First-principles data

* Cd2SSe (P4/mmm), (110) surface, 5.5 Å film: GGA-PBEsol conduction band minimum below the vacuum level 4.66 eV
* Mg3STe2 (P3m1): PBE+D4 (remark: doubtful: it includes the strain energy of another functional's geometry) formation energy -0.99 eV per atom
* stishovite (O2Si) (P42/mnm), (110) surface plane, film thickness 8.9 Å: GGA-PBEsol surface energy σ 1.44 J/m^2; vs experiment: O2Si (amorphous): mean surface energy = 0.259 J/m² (296 K, heat of solution)
* (010)-oriented Pb3Se2Te surface (C2/m), film thickness 20.2 Å: r²SCAN theoretical bandgap 0.64 eV
* ordered Cd0.25Hg0.25Zn0.5Se (Pm): MACE-MPA-0+D3(BJ) (machine-learned potential) cell volume per atom 25.9 Å³ per atom
* C2SiTi (P63mc), Sc-on-Ti substitution, substitution level 1/8: GGA-PBE net spin magnetic moment per cell 0.942 Bohr magnetons, maximum local spin moment 0.081 Bohr magnetons
* NiRh2Te4 (Cm): GGA-PBEsol cell volume per atom 20.9 Å³ per atom
* InS, Ge-on-In substitution in a sheet, Ge doping level: 5.56%: GGA-PBEsol (remark: doubtful: the moment doesn't fit the electron count, so bands are partly filled on this k-mesh) net spin magnetic moment per cell 0.500 Bohr magnetons, maximum local spin moment 0.058 Bohr magnetons
* C3Ge2Si (Cm): RPBE (remark: doubtful: it includes the strain energy of another functional's geometry) formation energy 0.46 eV per atom
* rutile GeO2, neutral missing Ge atom, 48-atom supercell: PW91 (remark: doubtful: the moment doesn't fit the electron count, so bands are partly filled on this k-mesh) theoretical largest E_g near the Fermi energy 1.723 eV, theoretical electronic gap between occupied and empty levels 0.000 eV; vs experiment: undoped GeO2 (rutile, P42/mnm): band gap = 4.68 eV (10 K, optical absorption)
* (11-20)-oriented ordered Cd0.5Hg0.5Te surface (R3m), film thickness 9.4 Å: rSCAN theoretical bandgap 1.17 eV
* Ni2AgSn (Fm-3m), (110) surface, 4.3 Å film: BLYP vacuum work function 3.99 eV
* GeHfO8SiSn (Cmm2): MACE-MPA-0 (machine-learned potential) B_0 214 GPa
* (010)-oriented ordered PtGe0.5Si0.5 surface (Pmc21), film thickness 12.2 Å: GGA-PBE vacuum work function 4.62 eV
* Ag2Ni3Sn2 (Cm), (010) surface, 8.0 Å film: GGA-PBEsol vacuum work function 4.57 eV
* (010)-oriented ordered GeS0.5Te0.5 surface (Cm), film thickness 8.1 Å: r²SCAN ionization energy 5.14 eV
* (11-20)-oriented ordered Ge0.25Si0.75 surface (R3m), slab thickness 11.6 Å, H-passivated: GGA-PBE conduction band minimum below the vacuum level 3.62 eV
* (10-10)-oriented Hg2Na surface (P6/mmm), film thickness 4.5 Å: LDA vacuum work function 3.76 eV
* GdRbS2 (R-3m): GGA-PBEsol cell volume per atom 27.0 Å³ per atom; vs experiment: volume = 27.71 Å³/atom (293 K, diffraction)
* MgZnSe2 (R3m), (11-20) surface, 16.6 Å film: GGA-PBEsol ionization energy 5.94 eV
* CuSn3O4 (Pmm2), neutral Sn vacancy (site 2 of 2), 32-atom cell, from the pure elements: r²SCAN (remark: doubtful: it includes the strain energy of another functional's geometry) E_f 2.39 eV
* InAl3As4 (R3m), Sn substituting for As (site 4 of 4), 25% Sn: HSE (remark: doubtful) net spin magnetic moment per cell 0.000 Bohr magnetons, maximum local spin moment 0.000 Bohr magnetons
* ordered Cs0.75K0.25F (Pm-3m): GGA-PBEsol formation energy -2.64 eV per atom
* ordered In0.5Al0.5Sb0.5As0.5 (P3m1), neutral missing Al atom (next to 4 As), 36-atom supercell: PBE0 maximum local spin moment 0.221 Bohr magnetons
* MoC, (11-20) film, about 7 Å thick, with Si for the outermost C: LDA vacuum work function 4.98 eV
* B4NbTi3 (Pm), neutral missing B atom (site 1 of 4), biaxial ε_∥ = -2.4%, (010) plane in the ordered lattice's basis, cell size 32 atoms: GGA-PBE DOS within ~0.4 eV of E_F 0.519 states/eV per atom
* PSb (Aem2), 2D form, thickness of 3 layers: LDA (remark: doubtful) vacuum work function 4.21 eV
* GaSb, (110)-oriented film, ca. 9 Å thick: LDA ionization energy 4.69 eV
* HfZrTi2O8 (Imm2), Sb substituting for Ti (site 1 of 2), 1 in 6: GGA-PBEsol theoretical largest E_g near the Fermi energy 1.647 eV, theoretical electronic gap between occupied and empty levels 0.000 eV
* erlichmanite (OsS2), Ta-on-Os substitution, Ta doping level: 12.5%: GGA-PBEsol net spin magnetic moment per cell 1.099 Bohr magnetons, maximum local spin moment 0.421 Bohr magnetons
* (11-20)-oriented ordered Hf0.5Zr0.5Se2 surface (R-3m), film thickness 7.4 Å: r²SCAN DOS within ~0.2 eV of E_F 0.249 states/eV per atom
* (11-20)-oriented Sb3ScSeTe2 surface (R3m), film thickness 10.4 Å: GGA-PBEsol vacuum work function 4.19 eV